| Formula | Symmetry | System | expt. | Theory | Remark | Result |
|---|---|---|---|---|---|---|
| ordered Ta₀.₅Nb₀.₅W | #71 | - | - | PBEsol+DMFT | - | largest long-lived d-shell local moment in the paramagnetic state 0.074 μ_B; largest instantaneous d-shell magnetic moment 1.706 μ_B; quasiparticle mass enhancement factor m*/m_b 1.024 |
| SnSTe | #24 | -2% [100] uniaxial strain | - | DFT-r2SCAN | - | atomic volume 34.9 Å^3/atom |
| LaGe₂NbO₈ | #82 | - | - | DFT-PBEsol | - | hole effective mass m_h* harmonically averaged over directions 1.389 m₀; G_H 58.15 GPa; polycrystalline Young's modulus (Hill) 158.0 GPa; C11 314.1 GPa; C12 165.5 GPa |
| Zr2Mo2C3 | R-3m | - | - | PET-OMat-S (machine-learned potential) | - | atomic volume 12.8 Å^3/atom |
| SrPtZn | P4/nmm | - | - | PET-MAD-S 1.6 (machine-learned potential) | - | atomic volume 23.0 Å^3/atom |
| Zn₂GaAl₂ intermetallic | #164 | - | - | SevenNet-l3i5 (machine-learned potential) | - | atomic volume 17.9 Å^3/atom |
| ordered ZnAl₀.₅In₁.₅O₄ | #166 | - | - | r2SCAN+D4 | doubtful | hole effective mass m_h* harmonically averaged over directions 1.446 m₀ |
| ZrSi₂CGe₂ | #44 | - | - | DFT-r2SCAN | - | E_f 0.08 eV per atom |
| calcium cadmium tin oxide CaCdSn₃O₈ | #8 | - | - | DFT (LDA) | doubtful | hole effective mass m_h* harmonically averaged over directions 3.927 m₀ |
| Sr₂Ca₂SbBiO | #107 | +2% uniaxial deformation along [001], cell otherwise fixed | - | rev-vdW-DF2 | - | calculated electronic band gap 0.76 eV |
| SrNbNO₂ | #108 | - | - | DFT-r2SCAN | - | isotropic average of the lattice thermal conductivity tensor at room temperature 5.372 W/m-K; κ_ph(300 K) perpendicular to the c axis 5.539 W/m-K; mean κ_lat of the monoisotopic crystal at room temperature 5.379 W/m-K |
| tungsten oxytetrafluoride (WOF₄) | #79 | - | WOF4 (C2/m): formation enthalpy = -333.3 kcal/mol (298 K) | vdW-DF-cx | - | E_f -2.83 eV per atom |
| IrPt₂ intermetallic | #139 | - | - | DFT (LDA) | - | density of electronic states g(E) within roughly 0.2 eV on either side of the Fermi level 1.768 states/eV per atom; mean carrier speed at the Fermi energy 3.680 10⁵ m/s |
| copper zinc chloride CuZnCl₃ | #36 | - | - | DFT (LDA) | doubtful: it includes the strain energy of another functional's geometry | E_f -0.92 eV per atom |
| W2OF8 | C2/m | +1.2% biaxial strain in the (001) plane | - | HISS | - | calculated direct band gap 1.733 eV |
| PtAu₂In intermetallic | #119 | - | - | DFT-r2SCAN | - | E_f -0.22 eV per atom |
| chalcopyrite silver gallium sulfide | - | +2.4% uniaxial deformation along [110], cell otherwise fixed | unstrained AgGaS2 (I-42d): band gap = 2.73 eV | DD-r2SCANH | - | calculated direct band gap 2.563 eV |
| Y2CuAgSn | Amm2 | at 4 GPa | - | DFT-PBEsol | without LO-TO splitting | ω_max(Γ) 207 cm-1 |
| B3 zinc oxide | - | -0.8% [110] uniaxial strain | unstrained ZnO (zinc blende, F-43m): band gap = 3.27 eV | mBEEF | - | calculated electronic band gap 1.30 eV |
| ilmenite-type magnesium titanate | - | -2.4% [11̄00] uniaxial strain | unstrained MgTiO3 (R-3): static permittivity = 16 (ceramic, at 1 MHz) | DFT-PBEsol | - | total (electronic + ionic) dielectric constant 18.6 |
| 3R-WS2 | R3m | +4.5% biaxial strain in the (0001) plane | unstrained WS2 (R3m): volume = 17.74 Å³/atom (diffraction) | GFN1-xTB (tight binding) | doubtful: it relaxed to a cell whose proportions differ from the given one's by over 8% | atomic volume 18.2 Å^3/atom |
| Ag2PbSnS2Se2 | C2 | - | - | SevenNet-0 (machine-learned potential) | - | E_f -0.30 eV per atom |
| Al2S2ClBr | Cm | - | - | PBE0 | - | calculated electronic band gap 5.18 eV |
| VMnRu₂ intermetallic | #123 | - | - | DFT-HSE06 | without LO-TO splitting | ω_max(Γ) 294 cm-1 |
| Mo₃Al intermetallic | #63 | - | - | DFT-r2SCAN | - | density of electronic states g(E) within roughly 0.2 eV on either side of the Fermi level 0.864 states/eV per atom |
| Al3Ga3P4As2 | P3m1 | - | - | DFT (LDA) | - | m_e* 0.35 m₀ |
| magnesium cadmium telluride Mg₂CdTe₃ | #36 | - | - | DFT-r2SCAN | - | calculated density 4.390 g/cm³; mean NN distance 2.804 Å; unit-cell edge length a 13.78 Å; lattice parameter b 7.953 Å; c-axis length 7.511 Å; ⟨d⟩ from the Mg site to its 4 NNs 2.798 Å |
| CaSiAs₂ | #122 | - | - | GLLB-SC | - | calculated direct band gap 2.320 eV |
| ordered CsNa₁.₅Li₀.₅As₀.₅P₀.₅ | #6 | - | - | PET-OMat-S (machine-learned potential) | - | atomic volume 32.2 Å^3/atom |
| RbCsAg2Au2P2 | C2 | - | - | DFT-r2SCAN | - | calculated density 5.739 g/cm³; mean NN distance 2.691 Å; unit-cell edge length a 8.427 Å; lattice parameter b 8.297 Å; c-axis length 8.288 Å; cell angle beta (conventional cell) 117.3 ° |
| niobium tetrafluoride (NbF₄) | #14 | at the lattice parameters of VF₄ | - | r2SCAN+rVV10 | - | density of electronic states g(E) within roughly 0.4 eV on either side of the Fermi level 0.484 states/eV per atom; ω_max(Γ) of the simulation cell 672.1 cm-1 |
| SrLaAgSe3 | C2/m | - | - | PBEsol+D3(BJ) | - | m_e* 0.42 m₀ |